{"compound": "Ag5Pb2O6", "space_group": "P-31m", "system": "C_i[0], 26 atoms/cell", "method": "r2SCAN meta-GGA", "near-Fermi-level density of states (DOS, window half-width ≈ 0.4 eV) [states/eV per atom]": 0.114}
{"compound": "Pt6Cu5As(0 0 1)", "space_group": "Immm", "system": "5.9 Å slab", "method": "HSE06 hybrid DFT", "electron work function [eV]": 5.2}
{"compound": "YPtNi", "space_group": "P-62m", "method": "PET-OMat-S (machine-learned potential)", "elastic tensor component C44 [GPa]": 50.79, "VRH Poisson's ratio": 0.347, "speed of sound (longitudinal, polycrystalline) [km s⁻¹]": 4.166, "S-wave velocity of the polycrystalline material [km s⁻¹]": 2.014, "Debye temperature (elastic) [K]": 258.6}
{"compound": "orthorhombic antiperovskite Sr3SiO", "method": "mBEEF", "calculated energy gap [eV]": 0.8, "expt.": "optical gap = 0.84 eV (from a Tauc plot for a direct gap, at room temperature, by diffuse reflectance, on a pressed powder)"}
{"compound": "strontium hydride iodide (SrHI)", "system": "S_I in a sheet, 1/8 substitution", "method": "GGA-PBEsol", "substitutional energy [eV]": 1.9}
{"compound": "Sr2N2Cl", "space_group": "C2/c", "system": "Cl_N[0], 30-atom host supercell, chemical potentials taken from the elemental phases", "method": "GGA-PBEsol", "formation energy E_f [eV]": 0.9}
{"compound": "ordered AlAs0.5Sb0.5", "space_group": "R-3m", "system": "H_i[0], 28 atoms/cell", "method": "GAM", "near-Fermi-level density of states (DOS, window half-width ≈ 0.4 eV) [states/eV per atom]": 0.364}
{"compound": "KCr5S8", "space_group": "C2/m", "system": "V_S[0] (site 1 of 4), 28 atoms/cell", "method": "HISS", "remark": "not the ground state", "calculated widest band gap in the vicinity of the Fermi level [eV]": 0.606, "calculated HOMO-LUMO gap [eV]": 0.402, "total magnetic moment per cell [Bohr magnetons]": 32, "max. atomic spin moment m_s [Bohr magnetons]": 3.436}
{"compound": "thortveitite-type manganese pyroarsenate(1 1 0)", "system": "15.7 Å slab", "method": "DFT-LDA", "remark": "not the ground state", "ionisation energy [eV]": 5.0}
{"compound": "Sc2Pd2Pb", "space_group": "P4/mbm", "method": "SCAN+rVV10", "near-Fermi-level density of states (DOS, window half-width ≈ 0.4 eV) [states/eV per atom]": 0.462}
{"compound": "Ba11Sr3", "space_group": "C2/m", "system": "Ca substituting for Sr (12-fold site), 1 in 6", "method": "PET-OMat-S (machine-learned potential)", "substitutional energy [eV]": 0.1}
{"compound": "Hf3S4Se2", "space_group": "P31m", "system": "2D form, 1-layer slab", "method": "vdW-DF3-opt2", "calculated energy gap [eV]": 1.0}
{"compound": "W4Mn3Cr5Ge2Si2", "space_group": "Fmm2", "method": "HSEsol", "net spin moment [μB per atom]": 0.9}
{"compound": "Sr2Ni3", "space_group": "Immm", "system": "(100) surface, 8.4 Å film", "method": "HISS", "remark": "doubtful: it includes the strain energy of another functional's geometry", "E_surf [J/m^2]": 0.8}
{"compound": "CoPt4Ni", "space_group": "P4/mmm", "method": "r2SCAN+rVV10", "net spin moment [μB per atom]": 0.8}
{"compound": "Sr2Pt4CuAl3", "space_group": "P-4m2", "system": "Li_Cu, 1/4 substitution", "method": "GGA-PBEsol", "near-Fermi-level density of states (DOS, window half-width ≈ 0.4 eV) [states/eV per atom]": 0.447}
{"compound": "Ti6CoGa2", "space_group": "P-62m", "system": "neutral Ti vacancy (13-fold site), 27-atom cell", "method": "r2SCAN meta-GGA", "average nearest-neighbor outward relaxation at the defect site [angstrom]": -0.008, "largest atomic shift in the host crystal [angstrom]": 0.150}
{"compound": "NbRuNiAl(1 0 0)", "space_group": "I-4m2", "system": "4.0 Å slab", "method": "GGA-PBEsol", "near-Fermi-level density of states (DOS, window half-width ≈ 0.2 eV) [states/eV per atom]": 0.766}
{"compound": "RhCoNi4Al6", "space_group": "Pmm2", "system": "V_Ni[0] (site 4 of 4), 24 atoms/cell", "method": "HSEsol", "remark": "doubtful", "total magnetic moment per cell [Bohr magnetons]": 3.748}
{"compound": "ordered K0.6Na0.4I", "space_group": "Immm", "method": "HISS", "calculated direct gap E_g,dir [eV]": 5.061}
{"compound": "palladium sulfate (PdSO4)", "space_group": "C2/c", "system": "substitutional vanadium impurity at the S site, 1/8 substitution", "method": "MS1", "calculated widest band gap in the vicinity of the Fermi level [eV]": 1.546, "calculated HOMO-LUMO gap [eV]": 0.000}
{"compound": "CoPt9Ni2", "space_group": "P4/mmm", "system": "Zn_Ni, 1/8 substitution", "method": "r2SCAN meta-GGA", "near-Fermi-level density of states (DOS, window half-width ≈ 0.4 eV) [states/eV per atom]": 1.012, "spin polarization P close to the Fermi level [%]": -30.43, "total magnetic moment per cell [Bohr magnetons]": 23.16, "max. atomic spin moment m_s [Bohr magnetons]": 2.298}
{"compound": "rubidium tellurate (Rb2TeO4)", "space_group": "I4/mmm", "system": "Ar_i[0], 35 atoms/cell", "method": "HSE06 hybrid DFT", "calculated widest band gap in the vicinity of the Fermi level [eV]": 2.922, "calculated HOMO-LUMO gap [eV]": 2.922}
{"compound": "ZnTa2N4", "space_group": "I41/amd", "system": "Cu_Zn, 1/4 substitution", "method": "r2SCAN meta-GGA", "remark": "doubtful: the moment doesn't fit the electron count, so bands are partly filled on this k-mesh", "total magnetic moment per cell [Bohr magnetons]": 0.875, "max. atomic spin moment m_s [Bohr magnetons]": 0.414}